[r²SCAN] Ba2Sb2O5 [P21/m]: formation energy = -2.27 eV per atom
[r²SCAN] Cs4Cd6S9 [P-1, #2]: formation energy = -0.99 eV per atom
[a search for surface states (r2SCAN)] ZnBe2N2 [P-3m1, #164]: computed part of the gap that surface states fill = 1.06 eV, computed reach of filled surface states into the gap = 0.00 eV, computed reach of empty surface states into the gap = 1.06 eV
[r2SCAN+U+rVV10] PdV2O6 [P-1, #2]: volume = 11.2 Å³ per atom
[r²SCAN] Sc3Ti13C8 [P-3m1, #164]: magnetic moment = 0.00 μB per atom
[r²SCAN] HfIrZn (010) surface [Cmcm, #63]: work function = 4.28 eV
[r2SCAN, at 300 K with vibrations] TaSi2 [Fddd, #70]: volume at 300 K with vibrations by r2SCAN = 14.67 Å³ per atom; vs experimental value: TaSi2 (P6422): volume = 14.47 Å³/atom (diffraction)
[r²SCAN] HfGeO4 [I41/amd, #141] (remark: without LO-TO splitting): highest zone-center phonon = 921 cm⁻¹
[HSE06+D3] Bi3Sc3Mo2Se13 [P312, #149]: computed least direct gap = 1.60 eV, computed band gap with spin-orbit coupling = 0.85 eV, density = 6.58 g/cm³, energy above competing phases = 71 meV/atom
[r2SCAN+rVV10] Li2Ba2AgAsTe2 [P3m1, #156]: bulk modulus = 37 GPa
[HSE] Pr2SeS2 [Pnma] (remark: 4f levels left out): computed band gap = 1.18 eV
[r²SCAN] Pt8Sn [I4/mmm, #139], neutral Pt vacancy (V_{Pt}), platinum chemical potential at its upper limit: formation energy = 0.35 eV
[r²SCAN] Li2Ti2Ge2O9 [P-3c1]: shear modulus = 56 GPa, Young's modulus = 146 GPa
[r²SCAN] Pd6SiTe2 (10-10) surface [P-62m, #189] (remark: on (10−10), with the saddle 0.27 eV below the gas): barrier to splitting gaseous H2S in r2SCAN = 0.00 eV
[HSE] K2Na2TlHg2VS8 [P2]: computed least direct gap = 2.30 eV
[r2SCAN+rVV10] AuAsS2 [R-3, #148]: mean surface energy of the equilibrium shape = 0.32 J/m², share of the equilibrium shape on its main form of face = 29 %, flatness of the equilibrium shape = 1.04, elongation of the equilibrium shape = 1, sphericity of the equilibrium shape = 0.96, formation energy of a 5 nm particle = 0.033 eV per atom
[r²SCAN] Pb3Sc4O12 [P-1, #2], neutral O vacancy (V_{O}), oxygen chemical potential at its upper limit: formation energy = 2.03 eV
[r²SCAN] AgAu5 (01-12) surface [R32, #155]: work function = 4.81 eV
[r2SCAN with independent particles and HSE06's gap] Li5Zn2N3 [R-3m, #166], gap: HSE06, wavelength: 589, thickness: 500: spread of the onset of absorption between polarisations = 0.66 eV, absorption coefficient at 589 nm = 3.92 per μm, limiting solar efficiency of a film 500 nm thick = 18.3 %, electronic permittivity by independent particles = 5.61
[r2SCAN+rVV10] Rb3LiMgCl6 [R-3c, #167]: magnetic moment = 0.00 μB per atom
[GGA-PBEsol] Y16Zr21N40 [R-3m, #166] (remark: with most of the surface rearranged): mean surface energy of the equilibrium shape = 1.16 J/m², share of the equilibrium shape on its main form of face = 70 %, flatness of the equilibrium shape = 1.77, elongation of the equilibrium shape = 1, sphericity of the equilibrium shape = 0.80, formation energy of a 5 nm particle = -1.693 eV per atom
[DD-r2SCANH with spin-orbit coupling] Sr2CO4 [Pnma]: excess of the least direct gap over the band gap by DD-r2SCANH = 0.00 eV
[DD-RSH-CAM with spin-orbit coupling] α-Ga2O3: computed excess of the least direct gap over the band gap by DD-RSH-CAM = 0.21 eV
[r²SCAN] BTe [C2/m, #12]: formation energy = 0.10 eV per atom